{"compound": "rock salt ScSb", "method": "SCAN", "density of states within about 0.2 eV of the Fermi level [states/eV per atom]": 0.150, "mean Fermi velocity [10⁵ m/s]": 6.747}
{"compound": "La2RuAlO6", "space_group": "Fm-3m, no. 225", "method": "DFT (PBE)", "density of states within about 0.2 eV of the Fermi level [states/eV per atom]": 0.364, "spin polarisation near the Fermi level [%]": -50.82, "largest spin moment on one atom [μB]": 0.604}
{"compound": "zinc-blende HgSe", "space_group": "F-43m", "method": "DFT (PBEsol)", "volume [Å³ per atom]": 29.0, "experiment": "volume 27.98 Å³/atom (diffraction)"}
{"compound": "rock salt LiCl", "system": "(001) biaxial strain, ε = +2%", "method": "CHGNet 0.3.0 (machine-learned potential)", "energy relative to the unstrained cell [meV/atom]": 1.836, "mean in-plane stress, positive in tension [GPa]": 0.684}
{"compound": "ordered W0.5Mo0.5Te2", "system": "nanosheet", "method": "DFT (PBEsol)", "lattice constant a [Å]": 3.421, "lattice constant b [Å]": 6.265, "mean distance to the nearest neighbour [Å]": 2.726, "height between the outermost atoms [Å]": 4.142}
{"compound": "GaAl5P6", "space_group": "Cm", "system": "-1.6% uniaxial strain along [010]", "method": "SevenNet-0 (machine-learned potential)", "energy relative to the unstrained cell [meV/atom]": 1.462, "uniaxial stress, positive in tension [GPa]": -1.372}
{"compound": "HfZr3O8", "space_group": "Pmm2", "system": "+0.8% biaxial strain in the (100) plane", "method": "PET-MAD-S 1.6+D3(BJ) (machine-learned potential)", "lowest optical phonon at the zone centre (negative if imaginary) [cm⁻¹]": 29.79}
{"compound": "zinc blende GaN", "method": "DFT (PBE)", "Poisson's ratio (Hill average)": 0.248, "Vickers hardness (empirical estimate) [GPa]": 15.59, "longitudinal speed of sound in a polycrystal [km/s]": 7.225, "transverse speed of sound in a polycrystal [km/s]": 4.181, "elastic Debye temperature [K]": 607.5, "experiment": "Knoop hardness 1830 kgf/mm², or 17.95 GPa (zincblende); GaN (P63mc): Poisson's ratio 0.255 (isotropic average of measured elastic constants), longitudinal speed of sound 7.8 km/s (from the single-crystal elastic constants), transverse speed of sound 4.444 km/s (single crystal, average of measured single-crystal elastic constants), Debye temperature 600 K (298 K)"}
{"compound": "Fe7Ni", "space_group": "P4/mmm, no. 123", "method": "DFT (PBE)", "net moment [μB per atom]": 2.23}
{"compound": "ordered Zr0.5Ti0.5N", "space_group": "R-3m, no. 166", "system": "lattice fixed to that of ZrMoN2", "method": "DFT (PBE)", "mean distance to the nearest neighbour [Å]": 2.210, "mean distance from the Ti site to its 6 nearest neighbours [Å]": 2.190}
{"compound": "2H-ZnS", "system": "wurtzite-type initial configuration", "method": "rev-vdW-DF2", "calculated smallest direct gap [eV]": 2.203, "experiment": "band gap 3.91 eV (2H, 2 K, gap at Gamma)"}
{"compound": "ordered In0.5Al0.5P0.5As0.5", "space_group": "R3m, no. 160", "method": "PBEsol+D3", "remark": "without LO-TO splitting", "top optical phonon [cm⁻¹]": 428}
{"compound": "TiNbO4", "space_group": "Cmmm, no. 65", "method": "PET-OMat-S (machine-learned potential)", "volume [Å³ per atom]": 11.5}
{"compound": "YPbPSe", "space_group": "P4/mmm, no. 123", "method": "MACE-MPA-0 (machine-learned potential)", "remark": "without LO-TO splitting", "top optical phonon [cm⁻¹]": 170}
{"compound": "TiSiO4", "space_group": "P-6m2", "method": "DFT (PBE)", "density [g/cm³]": 1.853, "mean distance to the nearest neighbour [Å]": 1.674, "lattice constant a [Å]": 5.629, "lattice constant c [Å]": 9.142, "mean distance from the Ti site to its 4 nearest neighbours [Å]": 1.812}
{"compound": "ordered Cs0.5K0.5Br", "space_group": "P-3m1, no. 164", "method": "DFT (r2SCAN)", "volume [Å³ per atom]": 42.0}
{"compound": "HfVSi4", "space_group": "Amm2, no. 38", "method": "revPBE", "density of states within about 0.2 eV of the Fermi level [states/eV per atom]": 0.610}
{"compound": "NbW3Se8", "space_group": "Pmm2, no. 25", "method": "DFT (LDA)", "calculated band gap [eV]": 0.00}
{"compound": "ordered In0.75Ga0.25P", "space_group": "P-43m, no. 215", "system": "(001) biaxial strain, ε = -1%", "method": "PW91", "hole mass (harmonic mean over directions) [m_e]": 0.160}
{"compound": "InCl3", "space_group": "P-3m1, no. 164", "system": "under an applied pressure of 12 GPa", "method": "HSE06@PBE", "calculated smallest direct gap [eV]": 2.596}
{"compound": "Ge5Si2C3", "space_group": "Cm, no. 8", "system": "under an applied pressure of 12 GPa", "method": "SevenNet-l3i5 (machine-learned potential)", "remark": "doubtful: it relaxed to a cell whose proportions differ from the given one's by over 8%", "volume [Å³ per atom]": 13.5}
{"compound": "ScInAl4N6", "space_group": "Cm, no. 8", "method": "PW91", "mean electron mass [electron masses]": 0.32}
{"compound": "Fe3Co3Mg2C2", "space_group": "P4mm, no. 99", "method": "BLYP", "density of states within about 0.2 eV of the Fermi level [states/eV per atom]": 0.675, "spin polarisation near the Fermi level [%]": -70.06, "largest spin moment on one atom [μB]": 1.359}
{"compound": "SrZn2PAs", "space_group": "P4mm, no. 99", "method": "HSE03", "calculated smallest direct gap [eV]": 0.884}